| Crystal | Space group | System | Method | Remark | WF [eV] | experiment |
|---|---|---|---|---|---|---|
| α-Ti(0001) slab | - | 11.6 Å film | DFT (PBEsol) | - | 4.56 | work function 4.45 eV ((0001) face) |
| MgCuAl2 | Cmcm | (010) surface, 13.8 Å film | DFT (PBEsol) | - | 3.73 | - |
| C40 CrSi2 | P6222 | (0001) surface, 10.6 Å film | DFT (PBE) | doubtful | 4.25 | CrSi2 (P6222): work function 3.7 eV |
| TiO2 | - | (110) film, about 10 Å thick, with Se for the outermost O | r2SCAN meta-GGA | - | 5.65 | - |